Computed values

r2SCAN gives Cu12Ga3Ge in Fmm2 (-0.5% biaxial strain in the (100) plane) a near-Fermi-level density of states (DOS, window half-width ≈ 0.4 eV) of 0.287 states/eV per atom, a strain energy per atom of 0.676 meV atom⁻¹ and a mean biaxial stress (tension positive) of -1.447 GPa. r2SCAN gives TaNb3N4 in P21/m (at 6 GPa) (remark: doubtful: the cell's symmetry or starting geometry may have kept it from a lower structure) a near-Fermi-level density of states (DOS, window half-width ≈ 0.4 eV) of 0.347 states/eV per atom. PBEsol gives ordered ScNb3As0.5P1.5 in Amm2 a near-Fermi-level density of states (DOS, window half-width ≈ 0.4 eV) of 0.526 states/eV per atom. PBEsol gives ordered ZrV2MoSi1.5Ge0.5 in C2 a near-Fermi-level density of states (DOS, window half-width ≈ 0.4 eV) of 0.950 states/eV per atom. PBEsol gives Pt3ZnPbSb in P21/m a near-Fermi-level density of states (DOS, window half-width ≈ 0.4 eV) of 0.373 states/eV per atom and a configurational energy (Amm2 ordering taken as zero) of -10.75 meV atom⁻¹. PBEsol gives V3GeN2 in P63/mmc (on the lattice of Ti3GeN2) a near-Fermi-level density of states (DOS, window half-width ≈ 0.4 eV) of 0.918 states/eV per atom, a spin polarisation in the vicinity of the Fermi level of 1.08 % and a largest local spin magnetic moment μ_spin of 0.267 μB. r2SCAN gives ordered Ta8Al0.5Ga0.5 in C2/m (under 2.5 GPa pressure) a near-Fermi-level density of states (DOS, window half-width ≈ 0.4 eV) of 0.905 states/eV per atom. r2SCAN predicts that TaW3Se8 in P-6m2 (+2% uniaxial strain along [11-20]) has a near-Fermi-level density of states (DOS, window half-width ≈ 0.4 eV) of 0.201 states/eV per atom. PBEsol predicts that L10 PtCo (parallel spins) has a near-Fermi-level density of states (DOS, window half-width ≈ 0.4 eV) of 1.193 states/eV per atom, a spin polarisation in the vicinity of the Fermi level of -53.03 % and a largest local spin magnetic moment μ_spin of 1.810 μB. As measured, PtCo (P4/mmm) has an ordered moment of 1.7 μB (for Co, on a powder). r2SCAN+rVV10 predicts that PdFeSe4 in P-1 has a near-Fermi-level density of states (DOS, window half-width ≈ 0.4 eV) of 0.580 states/eV per atom. HSE06 gives ordered ScHf2.5Zr0.5N4 in I4/mmm (under 6 GPa pressure) a near-Fermi-level density of states (DOS, window half-width ≈ 0.4 eV) of 0.229 states/eV per atom. LDA predicts that IrNbPb2O6 in P4/mmm (P4/mmm ordering, 33% unlike pairs) has a near-Fermi-level density of states (DOS, window half-width ≈ 0.4 eV) of 0.275 states/eV per atom. r2SCAN-L gives WNb11 in Immm a near-Fermi-level density of states (DOS, window half-width ≈ 0.4 eV) of 1.343 states/eV per atom. PBEsol predicts that IrTiHf2O8 in C2/m (-4.5% (001) biaxial strain, out-of-plane dimension fixed) has a near-Fermi-level density of states (DOS, window half-width ≈ 0.4 eV) of 0.401 states/eV per atom, a spin polarisation in the vicinity of the Fermi level of -25.01 %, a largest local spin magnetic moment μ_spin of 0.489 μB, a strain energy per atom of 80.88 meV atom⁻¹ and a mean biaxial stress (tension positive) of -24.18 GPa. HSE06 gives UWB4 in Cmmm a near-Fermi-level density of states (DOS, window half-width ≈ 0.4 eV) of 0.264 states/eV per atom, a spin polarisation in the vicinity of the Fermi level of -7.80 % and a largest local spin magnetic moment μ_spin of 1.557 μB. HSE06 gives IrCo7Ti8 in I4/mmm (under 12 GPa pressure) a near-Fermi-level density of states (DOS, window half-width ≈ 0.4 eV) of 0.399 states/eV per atom, a spin polarisation in the vicinity of the Fermi level of 60.54 % and a largest local spin magnetic moment μ_spin of 1.705 μB. r2SCAN predicts that Au4SnGeSb2 in Cmmm has a near-Fermi-level density of states (DOS, window half-width ≈ 0.4 eV) of 0.413 states/eV per atom. r2SCAN gives Mg3Pb4S7 in R-3m (at 6 GPa) a near-Fermi-level density of states (DOS, window half-width ≈ 0.4 eV) of 0.049 states/eV per atom. HSE06+D3(BJ) gives C10H6As4O4 in Fmmm (+2.4% (001) biaxial strain, out-of-plane dimension fixed) a near-Fermi-level density of states (DOS, window half-width ≈ 0.4 eV) of 0.032 states/eV per atom. TM predicts that ordered Ta1.5Nb0.5Mo in I4/mmm (I4/mmm ordering, 67% unlike pairs) has a near-Fermi-level density of states (DOS, window half-width ≈ 0.4 eV) of 1.003 states/eV per atom and a configurational energy (P4/mmm ordering taken as zero) of 10.46 meV atom⁻¹. vdW-DF-cx gives ordered TaMo0.5W0.5SiC3 in Cm ((001)-plane biaxial strain: +2.4%) a near-Fermi-level density of states (DOS, window half-width ≈ 0.4 eV) of 0.434 states/eV per atom. LDA gives Hf4CN in I41md a near-Fermi-level density of states (DOS, window half-width ≈ 0.4 eV) of 0.508 states/eV per atom. HSE06 gives PdNiPt2Se8 in P-1 a near-Fermi-level density of states (DOS, window half-width ≈ 0.4 eV) of 0.249 states/eV per atom. HSE06 gives SnZrHf2Te6S2 in P2/m a near-Fermi-level density of states (DOS, window half-width ≈ 0.4 eV) of 0.165 states/eV per atom.